Crystal & Space group & Case & Functional & Result & observed \\
\hline
wurtzite InSb & P63mc & - & DFT (PBE) & density 5.378 g/cm3; mean NN distance 2.871 Å; unit-cell parameter a 4.681 Å; lattice constant c 7.699 Å; average of the 4 shortest interatomic distances from the In site 2.873 Å & InSb (P63mc): a = 4.571, c = 7.522 Å (nanostructure, X-ray diffraction); InSb (cubic, F-43m): density = 5.78 g/cm³ \\
WMoSe4 & No. 156 & - & r²SCAN+rVV10 & density 8.102 g/cm3; mean NN distance 2.545 Å; unit-cell parameter a 3.299 Å; lattice constant c 12.95 Å; average of the 6 shortest interatomic distances from the Mo site 2.545 Å & - \\
B1 HfC & - & - & DFT (PBEsol) & density 12.91 g/cm3; mean NN distance 2.305 Å; unit-cell parameter a 4.611 Å; average of the 6 shortest interatomic distances from the Hf site 2.305 Å & density = 12.7 g/cm³ (cubic), a = 4.64 Å (powder, X-ray diffraction) \\
Pb2TiSnO6 & No. 225 & - & DFT (PBE) & density 8.478 g/cm3; mean NN distance 2.162 Å; unit-cell parameter a 8.095 Å; average of the 12 shortest interatomic distances from the Pb site 2.862 Å & - \\
WNb3 & No. 166 & - & r2SCAN meta-GGA & density 11.08 g/cm3; mean NN distance 2.820 Å; unit-cell parameter a 9.206 Å; lattice constant c 2.833 Å; average of the 8 shortest interatomic distances from the Nb site 2.823 Å & - \\
Sr2SnTiO6 & No. 123 & - & DFT (PBEsol) & density 5.759 g/cm3; mean NN distance 2.130 Å; unit-cell parameter a 5.622 Å; lattice constant c 3.994 Å; average of the 6 shortest interatomic distances from the Sn site 2.025 Å & - \\
HgZnSe2 & No. 156 & P3m1 ordering, 38% unlike pairs & DFT (PBE) & density 6.499 g/cm3; mean NN distance 2.553 Å; unit-cell parameter a 4.230 Å; lattice constant c 27.96 Å & - \\
Au2I3 & R-3c & - & DFT (PBEsol) & density 8.568 g/cm3; mean NN distance 2.891 Å; unit-cell parameter a 7.219 Å; lattice constant c 19.96 Å; average of the 6 shortest interatomic distances from the Au site 2.912 Å & - \\
ReSSe & No. 186 & - & PBE+D3(BJ) & density 9.262 g/cm3; mean NN distance 2.436 Å; unit-cell parameter a 3.126 Å; lattice constant c 12.60 Å; average of the 6 shortest interatomic distances from the Re site 2.471 Å & - \\
MgHgS2 & R3m & - & rev-vdW-DF2 & density 5.444 g/cm3; mean NN distance 2.512 Å; unit-cell parameter a 3.816 Å; lattice constant c 20.97 Å; average of the 3 shortest interatomic distances from the Mg site 2.510 Å & - \\
Hf2GeTiO8 & P-4m2 & - & DFT (PBE) & density 7.734 g/cm3; mean NN distance 1.979 Å; unit-cell parameter a 3.489 Å; lattice constant c 10.68 Å; average of the 4 shortest interatomic distances from the Ge site 1.952 Å & - \\
Ag9InSb2 & No. 187 & - & DFT (PBE) & density 9.114 g/cm3; mean NN distance 2.943 Å; unit-cell parameter a 3.125 Å; lattice constant c 28.63 Å; average of the 12 shortest interatomic distances from the Sb site 3.126 Å & - \\
ZrHf3Si4 & No. 6 & - & DFT (PBE) & density 8.868 g/cm3; mean NN distance 2.595 Å; unit-cell parameter a 5.265 Å; b lattice parameter 3.793 Å; lattice constant c 6.930 Å; lattice angle β of the conventional cell 90.09 ° & - \\
rock salt AlAs & - & - & DFT (PBEsol) & density 4.665 g/cm3; mean NN distance 2.627 Å; unit-cell parameter a 5.255 Å; closest interatomic contact involving aluminum 2.627 Å & AlAs (cubic, F-43m): density = 3.76 g/cm³ (300 K) \\
Pt3Hg3ZnSn & No. 25 & - & DFT-LDA & density 16.13 g/cm3; mean NN distance 2.726 Å; unit-cell parameter a 4.228 Å; b lattice parameter 6.189 Å; lattice constant c 5.394 Å; average of the 12 shortest interatomic distances from the Hg site 2.947 Å & - \\
Al2PAs & No. 115 & - & DFT-LDA & density 3.150 g/cm3; mean NN distance 2.379 Å; unit-cell parameter a 3.906 Å; lattice constant c 5.524 Å; average of the 4 shortest interatomic distances from the Al site 2.392 Å & - \\
BiNO4 & I41/amd & - & DFT (PBE) & density 6.334 g/cm3; mean NN distance 1.564 Å; unit-cell parameter a 7.150 Å; lattice constant c 5.887 Å; average of the 8 shortest interatomic distances from the Bi site 2.458 Å & BiNO4 (phase not stated): density = 4.93 g/cm³ (298 K) \\
CdB4Sn & Pmmm & - & r2SCAN meta-GGA & density 6.477 g/cm3; mean NN distance 2.115 Å; unit-cell parameter a 3.136 Å; lattice constant c 5.469 Å; average of the 12 shortest interatomic distances from the Sn site 2.744 Å & - \\
Ca2BiTaO6 & No. 87 & - & DFT (PBE) & density 6.502 g/cm3; mean NN distance 2.128 Å; unit-cell parameter a 5.839 Å; lattice constant c 8.482 Å; average of the 8 shortest interatomic distances from the Ca site 2.723 Å & - \\
geikielite (MgTiO3) & - & - & DFT (PBE) & density 3.793 g/cm3; mean NN distance 1.911 Å; unit-cell parameter a 5.096 Å; lattice constant c 14.03 Å; average of the 6 shortest interatomic distances from the Ti site 2.000 Å & density = 3.85 g/cm³ (hexagonal, 298 K), a = 5.054, c = 13.905 Å (geikielite, powder, 298 K, after cooling from 890 C, X-ray diffraction) \\
cubic perovskite BaTiO3 & - & - & DFT (PBEsol) & density 6.179 g/cm3; mean NN distance 2.151 Å; unit-cell parameter a 3.972 Å; average of the 12 shortest interatomic distances from the Ba site 2.809 Å & density = 6.02 g/cm³ (cubic), a = 4.012 Å (cubic perovskite, cubic phase, stable above 393 K) \\
Si2NbTa2C5 & No. 44 & - & r2SCAN meta-GGA & density 9.291 g/cm3; mean NN distance 2.080 Å; unit-cell parameter a 3.029 Å; b lattice parameter 4.371 Å; lattice constant c 15.42 Å; average of the 6 shortest interatomic distances from the Si site 2.093 Å & - \\
rock salt CaS & No. 225 & - & DFT (PBE) & density 2.565 g/cm3; mean NN distance 2.858 Å; unit-cell parameter a 5.717 Å; average of the 6 shortest interatomic distances from the S site 2.858 Å & density = 2.6 g/cm³ (cubic), a = 5.69 Å (cubic) \\
cubic CdS & No. 216 & under biaxial strain of -0.5% in the (001) plane & DFT (PBE) & density 4.611 g/cm3; mean NN distance 2.566 Å; shortest Cd–X distance (X in the first shell) 2.566 Å; longest Cd–X distance (X = first-shell neighbor) 2.566 Å; strain perpendicular to the (001) plane 0.706 % & unstrained CdS (cubic, F-43m): density = 4.82 g/cm³ \\
Hf2TaC3 & No. 12 & C2/m ordering, 44% unlike pairs & r2SCAN meta-GGA & density 13.30 g/cm3; mean NN distance 2.265 Å; unit-cell parameter a 16.79 Å; b lattice parameter 3.231 Å; lattice constant c 5.600 Å; lattice angle β of the conventional cell 109.4 ° & - \\
TiO2 & No. 227 & - & DFT (PBE) & density 1.788 g/cm3; mean NN distance 1.820 Å; unit-cell parameter a 8.404 Å; average of the 4 shortest interatomic distances from the Ti site 1.820 Å & TiO2 (tetragonal 4/mmm): density = 4250 kg/m³ (single crystal) \\
ZrSi5N8 & No. 82 & - & DFT (PBEsol) & density 3.874 g/cm3; mean NN distance 1.759 Å; unit-cell parameter a 6.687 Å; lattice constant c 6.591 Å; average of the 4 shortest interatomic distances from the Zr site 1.997 Å & - \\
Ta2W2Se7Te & No. 1 & +0.8% uniaxial deformation along [001] & r²SCAN+D3(BJ) & density 8.855 g/cm3 & - \\
ScMoMnCo & No. 99 & - & DFT (PBEsol) & density 7.643 g/cm3; mean NN distance 2.562 Å; unit-cell parameter a 2.991 Å; lattice constant c 6.185 Å; average of the 8 shortest interatomic distances from the Mo site 2.537 Å & - \\
CsSnI2Br & Imma & Imma order & DFT (PBEsol) & density 4.477 g/cm3; mean NN distance 3.221 Å; unit-cell parameter a 8.419 Å; b lattice parameter 12.29 Å; lattice constant c 8.395 Å & - \\
CuAuReCl6 & No. 146 & - & rev-vdW-DF2 & density 5.454 g/cm3; mean NN distance 2.333 Å; unit-cell parameter a 6.331 Å; lattice constant c 17.35 Å; average of the 3 shortest interatomic distances from the Cu site 2.266 Å & - \\
Li3Ag3SbAs & No. 156 & - & DFT (PBEsol) & density 6.111 g/cm3; mean NN distance 2.637 Å; unit-cell parameter a 4.569 Å; lattice constant c 8.134 Å; average of the 11 shortest interatomic distances from the Sb site 2.890 Å & - \\